cubic BaCl2 [Fm-3m, cubic], point defect Na_{Ba}, substituted fraction x = 1/8
functional: r2SCAN
lattice parameter along the a axis: 7.296 Å
doped-site bond distance d_avg, averaged over the 8 nearest neighbours: 3.126 Å
volumetric strain based on volume per atom: -1.512 %

CrMoN2 [P3m1, trigonal], point defect C_{N} (site 1 of 4), x_C = 25%
functional: PBE
remark: doubtful
lattice parameter along the a axis: 2.790 Å
c-axis lattice parameter: 10.89 Å
doped-site bond distance d_avg, averaged over the 6 nearest neighbours: 2.056 Å
volumetric strain based on volume per atom: 0.534 %

Ta3NbC3 [R3m, rhombohedral]
functional: PBEsol
lattice parameter along the a axis: 3.109 Å
c-axis lattice parameter: 30.48 Å

In6P5As [P1], S substituting for P (site 4 of 5), 1 in 10
functional: PBE
lattice parameter along the a axis: 4.283 Å
b-axis lattice constant: 7.370 Å
c-axis lattice parameter: 11.23 Å
doped-site bond distance d_avg, averaged over the 4 nearest neighbours: 2.683 Å
volumetric strain based on volume per atom: 1.557 %

Cs3AlF6 [Fm-3m, cubic]
functional: PBE
lattice parameter along the a axis: 9.422 Å
experimental value: a = 9.323 Å (diffraction)

Li2AuGa [F-43m, cubic], point defect Zn_{Ga}, substituted fraction x = 1/8
functional: r2SCAN
lattice parameter along the a axis: 6.163 Å
doped-site bond distance d_avg, averaged over the 8 nearest neighbours: 2.682 Å
volumetric strain based on volume per atom: 0.008 %

FePdPb4 [I422, tetragonal], point defect Cu_{Fe}, x_Cu = 25%
functional: PBEsol
lattice parameter along the a axis: 6.859 Å
c-axis lattice parameter: 5.712 Å
doped-site bond distance d_avg, averaged over the 10 nearest neighbours: 2.927 Å
volumetric strain based on volume per atom: 0.498 %

InGaN2 [Cm, monoclinic], point defect C_{N} (site 6 of 6), substituted fraction x = 1/18
functional: r2SCAN
lattice parameter along the a axis: 12.32 Å
b-axis lattice constant: 3.368 Å
c-axis lattice parameter: 8.067 Å
doped-site bond distance d_avg, averaged over the 4 nearest neighbours: 2.092 Å
volumetric strain based on volume per atom: 0.578 %

HfSSe, 2D sheet
functional: r2SCAN
lattice parameter along the a axis: 3.702 Å
b-axis lattice constant: 6.403 Å
height difference Δz between the highest and lowest atoms: 3.187 Å

ScGe2SbTe5 [P3m1, trigonal], point defect Sn_{Sb}, substituted fraction x = 1/4
functional: rev-vdW-DF2
lattice parameter along the a axis: 4.197 Å
c-axis lattice parameter: 17.20 Å
doped-site bond distance d_avg, averaged over the 6 nearest neighbours: 3.148 Å
volumetric strain based on volume per atom: 0.027 %

Mo2Se3Te [P3m1, trigonal], point defect Ta_{Mo} (next to 6 Se), substituted fraction x = 1/8
functional: PBE+D3(BJ)
lattice parameter along the a axis: 3.358 Å
c-axis lattice parameter: 12.81 Å
doped-site bond distance d_avg, averaged over the 6 nearest neighbours: 2.569 Å
volumetric strain based on volume per atom: 0.465 %

HfCoNiSi2 [I-4m2, tetragonal], point defect Au_{Co}, x_Au = 20%
functional: PBEsol
lattice parameter along the a axis: 3.723 Å
c-axis lattice parameter: 9.718 Å
doped-site bond distance d_avg, averaged over the 4 nearest neighbours: 2.403 Å
volumetric strain based on volume per atom: 2.826 %

Ga2AlAs3 [I-4m2, tetragonal], point defect Zn_{Ga}, substituted fraction x = 1/10
functional: PBE
lattice parameter along the a axis: 4.079 Å
c-axis lattice parameter: 17.16 Å
doped-site bond distance d_avg, averaged over the 4 nearest neighbours: 2.470 Å
volumetric strain based on volume per atom: -0.248 %

In2GaN3 [P3m1]
functional: PBEsol
lattice parameter along the a axis: 3.411 Å
c-axis lattice parameter: 16.71 Å

Al3As2Sb [P3m1], Ge substituting for Sb, 1 in 4
functional: PBEsol
lattice parameter along the a axis: 4.081 Å
c-axis lattice parameter: 10.17 Å
doped-site bond distance d_avg, averaged over the 4 nearest neighbours: 2.450 Å
volumetric strain based on volume per atom: -2.164 %

MnPtSb [P42/mmc, tetragonal], point defect Cu_{Mn}, x_Cu = 12.5%
functional: PBEsol
lattice parameter along the a axis: 4.243 Å
c-axis lattice parameter: 6.569 Å
doped-site bond distance d_avg, averaged over the 10 nearest neighbours: 2.923 Å
volumetric strain based on volume per atom: -0.650 %

Ge3Si5 [Pmm2, orthorhombic], point defect Sb_{Ge} (site 2 of 2), +1.5% biaxial strain in the (001) plane, 1/12 doping
functional: PBEsol
lattice parameter along the a axis: 3.969 Å
b-axis lattice constant: 7.935 Å
c-axis lattice parameter: 5.473 Å
doped-site bond distance d_avg, averaged over the 4 nearest neighbours: 2.584 Å
volumetric strain based on volume per atom: 0.270 %

NbWMo2S8 [Cm]
functional: PBE+D3(BJ)
lattice parameter along the a axis: 11.88 Å
b-axis lattice constant: 3.198 Å
c-axis lattice parameter: 11.09 Å
crystal density: 5.785 g/cm^3
average nearest-neighbor distance: 2.406 Å
conventional unit cell angle β: 98.86 °

CdZnSSe [P3m1]
functional: r2SCAN
lattice parameter along the a axis: 4.041 Å
c-axis lattice parameter: 6.781 Å

hexagonal Pd2Ge [P-62m]
functional: LDA
lattice parameter along the a axis: 6.621 Å
c-axis lattice parameter: 3.409 Å
crystal density: 10.99 g/cm^3
average nearest-neighbor distance: 2.496 Å
min. internuclear distance: 2.445 Å
experimental value: a = 6.712, c = 3.408 Å (Fe2P type), density 10.69 g/cm³ (Fe2P type, X-ray density)

Mg2CdZnS4 [R3m]
functional: r2SCAN
lattice parameter along the a axis: 3.987 Å
c-axis lattice parameter: 39.23 Å

In2NP [P3m1, trigonal]
functional: PBE
lattice parameter along the a axis: 3.879 Å
c-axis lattice parameter: 6.442 Å
crystal density: 5.432 g/cm^3
average nearest-neighbor distance: 2.296 Å
min. internuclear distance: 2.191 Å

WC-type VN
functional: PBE
lattice parameter along the a axis: 2.748 Å
c-axis lattice parameter: 2.655 Å
crystal density: 6.212 g/cm^3
average nearest-neighbor distance: 2.069 Å
min. internuclear distance: 2.069 Å
experimental value: VN (cubic, Fm-3m): density 6.11 g/cm³

InLiO [P4/mmm, tetragonal]
functional: LDA
lattice parameter along the a axis: 2.927 Å
c-axis lattice parameter: 4.411 Å
crystal density: 6.055 g/cm^3
average nearest-neighbor distance: 2.115 Å
min. internuclear distance: 2.069 Å